Computed values

According to PET-OMAD-S (machine-learned potential), D022 TiAl3 in I4/mmm (remark: without LO-TO splitting) has a maximum zone-center phonon frequency (no LO-TO splitting) of 334 cm⁻¹.

According to PET-OMAD-S (machine-learned potential), NaCl-type NaBr (at 6 GPa) (remark: without LO-TO splitting) has a maximum zone-center phonon frequency (no LO-TO splitting) of 204 cm⁻¹. Experimentally, NaBr (Fm-3m) has a highest zone-centre phonon of 135 cm⁻¹ (film, far-infrared transmission).

At the PET-OMAD-S (machine-learned potential) level, NbWC in #31 (remark: without LO-TO splitting) shows a maximum zone-center phonon frequency (no LO-TO splitting) of 673 cm⁻¹.

At the DFT-PBEsol level, B3 BeSe (at 3 GPa) (remark: without LO-TO splitting) shows a maximum zone-center phonon frequency (no LO-TO splitting) of 536 cm⁻¹. When BeSe (F-43m) is measured, the highest zone-centre phonon is 501 cm⁻¹ (film, Raman scattering).

At the PBEsol+D3(BJ) level, Al3NP2 in #156 (remark: without LO-TO splitting) shows a maximum zone-center phonon frequency (no LO-TO splitting) of 673 cm⁻¹.

According to DFT-PBEsol, KMgH3 in #221 (remark: without LO-TO splitting) has a maximum zone-center phonon frequency (no LO-TO splitting) of 1213 cm⁻¹.

At the PET-OMat-S (machine-learned potential) level, Ir2CuAl in #156 (remark: without LO-TO splitting) shows a maximum zone-center phonon frequency (no LO-TO splitting) of 342 cm⁻¹.

At the DFT (r2SCAN) level, TaMo3 in Pm-3m (remark: without LO-TO splitting) shows a maximum zone-center phonon frequency (no LO-TO splitting) of 224 cm⁻¹.

According to PET-OMAD-S (machine-learned potential), In4P3As in #160 (remark: without LO-TO splitting) has a maximum zone-center phonon frequency (no LO-TO splitting) of 324 cm⁻¹.

At the DFT-PBEsol level, NiCuAl in #156 (remark: without LO-TO splitting) shows a maximum zone-center phonon frequency (no LO-TO splitting) of 347 cm⁻¹.

According to MACE-MPA-0 (machine-learned potential), Be in #194 (at 5 GPa) (remark: without LO-TO splitting) has a maximum zone-center phonon frequency (no LO-TO splitting) of 729 cm⁻¹.

According to DFT-PBEsol, cubic BaF2 in Fm-3m (at 10 GPa) (remark: without LO-TO splitting) has a maximum zone-center phonon frequency (no LO-TO splitting) of 300 cm⁻¹. Experimentally, BaF2 (fluorite, Fm-3m) at ambient pressure has a highest zone-centre phonon of 240.9 cm⁻¹ (single crystal, 300 K, Raman spectroscopy).

At the DFT-PBEsol level, rock-salt ScSb in Fm-3m (at 3 GPa) (remark: without LO-TO splitting) shows a maximum zone-center phonon frequency (no LO-TO splitting) of 237 cm⁻¹.

According to DFT-PBEsol, Ga3AlN4 in #156 (remark: without LO-TO splitting) has a maximum zone-center phonon frequency (no LO-TO splitting) of 757 cm⁻¹.

According to MACE-MPA-0 (machine-learned potential), HfSiC2 in #160 (remark: without LO-TO splitting) has a maximum zone-center phonon frequency (no LO-TO splitting) of 633 cm⁻¹.

At the SevenNet-0 (machine-learned potential) level, Mg2Ni3N in R-3m (remark: without LO-TO splitting) shows a maximum zone-center phonon frequency (no LO-TO splitting) of 423 cm⁻¹.

According to MACE-MPA-0 (machine-learned potential), CuAl5 in #10 (remark: without LO-TO splitting) has a maximum zone-center phonon frequency (no LO-TO splitting) of 300 cm⁻¹.

At the PET-OMAD-S (machine-learned potential) level, AlAs (-1.6% uniaxial strain along [001]) (remark: without LO-TO splitting) shows a maximum zone-center phonon frequency (no LO-TO splitting) of 353 cm⁻¹. Measurements on unstrained AlAs (zinc blende, F-43m) find a highest zone-centre phonon of 363 cm⁻¹ (Raman).

At the PBE+D3(BJ) level, CdCl2 in #166 (at 6 GPa) (remark: without LO-TO splitting) shows a maximum zone-center phonon frequency (no LO-TO splitting) of 271 cm⁻¹.

According to DFT-PBEsol, L12 ZrIr3 (remark: without LO-TO splitting) has a maximum zone-center phonon frequency (no LO-TO splitting) of 213 cm⁻¹.

According to DFT-PBEsol, CdZnSSe in #156 (remark: without LO-TO splitting) has a maximum zone-center phonon frequency (no LO-TO splitting) of 278 cm⁻¹.

According to DFT-PBEsol, hexagonal close-packed Ag (-0.5% biaxial strain in the (0001) plane) (remark: without LO-TO splitting) has a maximum zone-center phonon frequency (no LO-TO splitting) of 178 cm⁻¹.

According to DFT-PBEsol, LiH in Fm-3m (at 20 GPa) (remark: without LO-TO splitting) has a maximum zone-center phonon frequency (no LO-TO splitting) of 948 cm⁻¹. Experiment gives LiH (Fm-3m) at ambient pressure a highest zone-centre phonon of 592 cm⁻¹ (zone-centre TO phonon).

According to MACE-MPA-0 (machine-learned potential), TaSiC2 in P3m1 (remark: without LO-TO splitting) has a maximum zone-center phonon frequency (no LO-TO splitting) of 593 cm⁻¹.